Simulation summary

r2SCAN+rVV10 gives TiCo (space group Pm-3m) (no spin) a shear modulus of 27.6 GPa and a Young's modulus (Y) of 79.2 GPa. Experiment gives TiCo (Pm-3m) a shear modulus of 54 GPa and a Young's modulus of 143 GPa. DFT (r2SCAN) predicts that Ag2In2Se3S (space group C2) has an incompressibility of 48 GPa. DFT (r2SCAN) predicts that ScIr2Ga7 (space group I4/mmm) has an elongation of the equilibrium crystal habit of 1, an ECS flatness of 1.036, a relative area of the most exposed facet family in the Wulff construction of 28 %, an average surface energy of the equilibrium crystal shape of 1.17 J m⁻², an energy of formation for a particle 5 nanometres in size of -0.348 eV atom⁻¹ and an equilibrium morphology sphericity of 0.96. DFT (r2SCAN) predicts that a (110)-oriented FeCo2B surface (space group Pnma) (remark: on (110), next to Co and Fe) has a r2SCAN energy of H2O fragments coadsorbed on neighboring sites of -1.54 eV. DFT (r2SCAN) gives the (01-15) surface of Cd2In2O5 (space group R3m) a surface energy of 0.98 J m⁻². DFT (r2SCAN) predicts that a (110)-oriented Ni2Ir surface (space group Immm) has a surface energy of 2.17 J m⁻². r2SCAN+rVV10 predicts that the (411) surface of AlGeP (space group Imm2) has a surface energy of 1.22 J m⁻². DFT (r2SCAN) gives LiB6C (space group Amm2) an atomic volume of 7.4 Å³ per atom. the study of a defect (r2SCAN+rVV10, against HSE06's band edges) predicts that a substitutional barium impurity at the indium site (Ba_{In}) in InGa2As3 (space group Cc) has a ΔH_f of the defect at E_F = E_VBM + E_g/2 in its most favorable growth limit of 3.04 eV and a defect formation energy at mid-gap on the lowest-energy site under the most favorable growth conditions of 3.04 eV. hybrid DFT (HSE06) gives K3AgSn3Se8 (space group P4/nbm) a calculated E_gap of 2.04 eV. Measurements on K3AgSn3Se8 (P4/nbm) find a band gap of 1.8 eV. DFT (r2SCAN) predicts that langasite-type Ba3Ga3NbSi2O14 has a position of the hole polaron level relative to the valence band edge of 2.33 eV, a self-trapped hole (STH) binding energy of 1.00 eV and an energy level above the VBM of a hole self-trapped on O of 2.33 eV. DFT (r2SCAN) gives Mg17AgAl11 (space group Cm) a net magnetization of 0.00 μB/atom. DD-RSH-CAM predicts that Sc2(HPO3)3 (space group Pnma) has a calculated DD-RSH-CAM direct–fundamental gap difference E_g,dir − E_g of 0.01 eV. hybrid DFT (HSE06) gives Gd15LuBi16O48 (space group R3) a calculated E_gap of 3.87 eV. r2SCAN+rVV10 predicts that Pb2SnO4 (space group P42/mbc) has a formation enthalpy of -1.58 eV atom⁻¹. DFT (r2SCAN) predicts that Fe3NiP2 (space group Amm2) (remark: the magnetic order is undecided) has a max. atomic moment of 2.45 Bohr magnetons, a volume magnetization μ_0M of 0.91 T, an absolute DOS spin polarization at E_F of 14 % and an E(lowest non-FM order) − E(FM) of 1 meV per magnetic atom. DFT (r2SCAN) predicts that GdCo2B2 (space group I4/mmm) has an area fraction of {001} facets in the Wulff shape of 10.9 %. DFT (r2SCAN) gives KDyTiO4 (space group Pbcm) (remark: 4f moments left out) a net magnetization of 0.00 μB/atom. r2SCAN+rVV10 gives Cu3TaTe2Se2 (space group Cmm2) a shear modulus of 26 GPa and a Young's modulus (Y) of 64 GPa. RPBE gives a (010)-oriented PdAg2S surface (space group Cmcm) a surface energy of 0.34 J m⁻². DFT (r2SCAN) predicts that Ru2VIn (space group P4/mmm) has a net magnetization of 0.00 μB/atom. hybrid DFT (HSE06) predicts that Sc2GeSe (space group I4_1/amd) has a calculated E_gap of 0.00 eV. hybrid DFT (HSE06) gives fergusonite LuNbO4 (space group C2/c) a calculated E_gap of 5.23 eV. DFT (r2SCAN) predicts that a (110)-oriented In3Ga5O12 surface (space group Ia-3d) (remark: perhaps lowered by a distortion) has a surface energy of 1.58 J m⁻². hybrid DFT (HSE06) gives scheelite-type BaMoO4 (space group I41/a) a calculated E_gap of 5.56 eV. When BaMoO4 (I41/a) is measured, the optical gap is 4.47 eV (scheelite, powder, ball-milled 30 min at 850 rpm, crystallite size 27 nm, UV-Vis absorption). the study of adsorption in HSE06+D4 (starting from r2SCAN's structures) predicts that a (121)-oriented Nb2NiSi2 surface (space group Immm) has an energy of adsorption of oxygen from D4-corrected HSE06 of -1.27 eV. GW (G0W0 from r2SCAN) gives Sr12Al14O33 (space group I-4) (start: r²SCAN) a calculated E_gap of 3.60 eV. GW (G0W0 from r2SCAN) gives MgBeTe2 (space group I-42d) (start: r²SCAN) a calculated E_gap of 3.53 eV. r2SCAN+rVV10 gives super-Cmcm InSb a shear modulus of 21 GPa and a Young's modulus (Y) of 55 GPa. Experiment gives InSb (F-43m) a shear modulus of 22.1 GPa (isotropic average of measured elastic constants). Experiment gives InSb (zincblende, F-43m) a Young's modulus of 61.9 GPa (isotropic polycrystal average). the study of doping limits (r2SCAN+rVV10, against HSE06's band edges) predicts that BaIn2P2 (space group P2_1/m) has an n-type doping limit below the conduction band minimum of -0.34 eV and a lowest Fermi level attainable by p-type doping, referenced to the VBM of -0.56 eV. DFT (r2SCAN) gives ZrMoO5 (space group C2/c) a calculated smallest direct gap of 2.52 eV. hybrid DFT (HSE06) gives NaNdW2O8 (space group I-4) (remark: 4f levels left out) a calculated smallest direct gap of 5.61 eV and a calculated band gap including spin-orbit coupling of 5.48 eV.